formula & space group & case & functional & remark & result & experiment \\
\hline
CdZn$_{4}$STe$_{4}$ & No. 44 & - & PBE & - & electron band mass 0.08 m₀ & - \\
LaAuAl3 & I4mm & (100) surface, 6.5 Å film & vdW-DF-cx & doubtful: it includes the strain energy of another functional's geometry & surface energy γ 1.6 J m-2 & - \\
In$_{2}$Ga$_{2}$AlAs$_{5}$ (indium gallium aluminum arsenide) & No. 160 & (11-20) facet, 6.3-Å-thick slab & r2SCAN & doubtful: it includes the strain energy of another functional's geometry & surface energy γ 0.7 J m-2 & - \\
WGeSi & - & (110)-oriented film, around 9 Å in thickness & PBE & - & density of electronic states g(E) within roughly 0.2 eV on either side of the Fermi level 0.617 states/eV per atom & - \\
ScTaC$_{2}$ (scandium tantalum carbide) & No. 166 & - & PBE & - & density of electronic states g(E) within roughly 0.4 eV on either side of the Fermi level 0.158 states/eV per atom & - \\
CaCl$_{2}$ (calcium chloride) & - & (001)-oriented film, roughly 10 Å in thickness, outermost Ca sites occupied by Ba & HSE06@PBE & - & theoretical minimum direct energy gap 5.329 eV & - \\
intermetallic Zr$_{4}$CuHg & No. 123 & $\mathrm{Cu_{Hg}}^{0}$, periodic cell with 24 atoms & PBE & - & density of electronic states g(E) within roughly 0.4 eV on either side of the Fermi level 0.853 states/eV per atom & - \\
Hf$_{4}$C$_{3}$N & No. 221 & - & PBE & doubtful: it includes the strain energy of another functional's geometry & heat of formation -1.2 eV per atom & - \\
TiMoS2Se2 & P3m1 & neutral S vacancy (next to 3 Ti), 24-atom cell & r2SCAN+D3(BJ) & - & mean outward displacement of first-shell atoms from the defect site 0.264 angstrom; maximum displacement of a host atom from its unrelaxed position 0.677 angstrom & - \\
body-centered tetragonal ZnO & - & - & MACE-MPA-0 (machine-learned potential) & - & volume 13 Å^3/atom & ZnO (P63mc): volume = 11.80 Å³/atom (diffraction) \\
zinc-blende GaP & - & (110) facet, 7.7-Å-thick slab & LAK & - & EA 4.0 eV & electron affinity = 3.45 eV (single crystal, (110) face, cleaved surface, approximate preliminary value, photoemission) \\
potarite (PdHg) & - & $\mathrm{V_{Hg}}^{0}$, 32-site supercell, μ_Pd at the Pd-rich limit & SevenNet-l3i5 (machine-learned potential) & - & E$_{f}$ 0.3 eV & - \\
CdHgS$_{2}$ (cadmium mercury sulfide) & No. 31 & (100) facet, 6.3-Å-thick slab & r2SCAN & - & surface energy γ 0.3 J m-2 & - \\
intermetallic Pt$_{3}$Au$_{2}$Cu & No. 12 & - & MACE-MPA-0 (machine-learned potential) & - & lowest Γ-point phonon frequency excluding acoustic modes (imaginary reported as negative) 57.34 cm^-1 & - \\
InGa2PAs2 & I-4m2 & - & PBEsol & - & electron band mass 0.03 m₀ & - \\
anhydrite (CaSO4) & Cmcm & - & PET-OMAD-S (machine-learned potential) & - & volume 13 Å^3/atom & volume = 12.76 Å³/atom (diffraction) \\
GaAl4P5 & I-4 & - & SevenNet-l3i5+D3(BJ) (machine-learned potential) & - & Debye temperature from elastic constants 476.3 K & - \\
Ta2O5 & Cmmm & - & AM05 & - & theoretical electronic band gap 2.0 eV & Ta2O5 (phase not stated): band gap = 4.0 eV \\
La$_{4}$Se$_{3}$S & No. 221 & $\mathrm{N_{S}}$, 1 out of 4 & PBE+D3 & doubtful: it includes the strain energy of another functional's geometry & substitution energy E$_{sub}$ 2.4 eV & - \\
Sc$_{2}$InN$_{3}$ (scandium indium nitride) & No. 71 & $\mathrm{Sc_{In}}^{0}$, 30-atom simulation cell, with respect to the elemental phases & PBE & doubtful: it includes the strain energy of another functional's geometry & E$_{f}$ -5.0 eV & - \\
hexagonal ZnS & - & (11-20) facet, 7.7-Å-thick slab & WC & - & ionization energy 6.3 eV & ZnS (phase not stated): ionisation energy = 7.5 eV \\
Al$_{4}$C$_{2}$Si & - & (11-20)-oriented film, approximately 7 Å thick, indexed in the unit cell of the ordered structure & r2SCAN & - & EA 3.7 eV & - \\
VMn2Si & Fm-3m & (110) surface, 5.9 Å film & PBEsol & doubtful & mean nearest-neighbour distance 2.389 angstrom; film thickness measured between the outermost atomic centers 4.143 angstrom; separation of the closest pair of atoms 2.366 angstrom & - \\
CdZnO2 & P3m1 & (11-20) surface, 3.4 Å film & PBE+D4 & - & EA 4.4 eV & - \\
intermetallic AgAl & No. 187 & (11-20) facet, 7.4-Å-thick slab & PBEsol & doubtful & density of electronic states g(E) within roughly 0.2 eV on either side of the Fermi level 0.318 states/eV per atom & - \\
SnSiO$_{4}$ & No. 4 & - & LDA & doubtful: it includes the strain energy of another functional's geometry & heat of formation -2.3 eV per atom & - \\
wurtzite MgO & No. 186 & (10-10) facet, 8.6-Å-thick slab & r2SCAN & doubtful: it includes the strain energy of another functional's geometry & surface energy γ 1.5 J m-2 & MgO (Fm-3m): mean surface energy = 1 J/m² (298 K, in vacuum) \\
TaNb$_{2}$CN$_{2}$ & No. 156 & - & PBE & - & density of electronic states g(E) within roughly 0.4 eV on either side of the Fermi level 0.393 states/eV per atom & - \\
antifluorite Li$_{2}$S & - & (110) facet, 8.1-Å-thick slab & PBE & - & ionization energy 5.4 eV & - \\
Ga$_{2}$AlPAs$_{2}$ & No. 44 & (010) facet, 18.0-Å-thick slab & PBE & - & mean nearest-neighbour distance 2.417 angstrom; film thickness measured between the outermost atomic centers 16.47 angstrom; separation of the closest pair of atoms 2.359 angstrom & - \\
Al2PAs & R3m & (11-20) surface, 15.8 Å film & RPBE & - & EA 4.3 eV & - \\
intermetallic AuCuSn$_{2}$ & No. 164 & - & SevenNet-0 (machine-learned potential) & - & volume 21 Å^3/atom & - \\